Calculated properties

Task: estimate the PET-OMAD-S (machine-learned potential) result for Cd4Zn2S3Se3 (P3m1).
Answer: bulk modulus B 58 GPa

Task: estimate the GGA-PBEsol result for Sr2HfTiO6 (strontium hafnium titanium oxide) (Pmm2) (remark: doubtful).
Answer: formation enthalpy -3.29 eV atom⁻¹

Task: estimate the MACE-MPA-0 (machine-learned potential) result for Ba2LaTaO6 (barium lanthanum tantalum oxide) (P4/mmm).
Answer: formation enthalpy -3.03 eV atom⁻¹

Task: estimate the GGA-PBEsol result for KCuH3 (potassium copper hydride) (Pm-3m).
Answer: mass density 3.554 g/cm3, avg. NN distance r_NN 1.986 Å, unit cell dimension a 3.668 Å and average nearest-neighbor distance at the 6-coordinate Cu site 1.834 Å

Q: What does PBE+D3(BJ) give for HfVSe4 (hafnium vanadium selenide) (P2/m) (-1.5% biaxial strain in the (100) plane)?
A: The max. atomic spin moment m_s is 1.179 μ_B, the total energy per atom referenced to zero strain is 4.106 meV/atom and the mean in-plane stress σ_∥ (positive = tensile) is -1.961 GPa.

Q: What does PBE+D3(BJ) give for ZnAl2SiO6 (P-3m1)?
A: The hole conductivity effective mass (directional harmonic mean) is 1.369 m₀.

Q: What does HSE06@PBE give for rutile SnO2 (+1.5% uniaxial strain along [001])?
A: The computed minimum direct energy gap is 2.234 eV.
As measured, unstrained SnO2 (P42/mnm) has a band gap of 3.6 eV (300 K, optical).

Q: What does GGA-PBEsol give for GeSb2Se4 (I-4m2)?
A: The unit cell dimension a is 5.648 Å, the lattice constant c is 11.14 Å, the mass density is 5.906 g/cm3, the avg. NN distance r_NN is 2.791 Å, the shortest Ge nearest-neighbour distance is 2.746 Å and the longest Ge–neighbour distance in the first coordination sphere is 2.824 Å.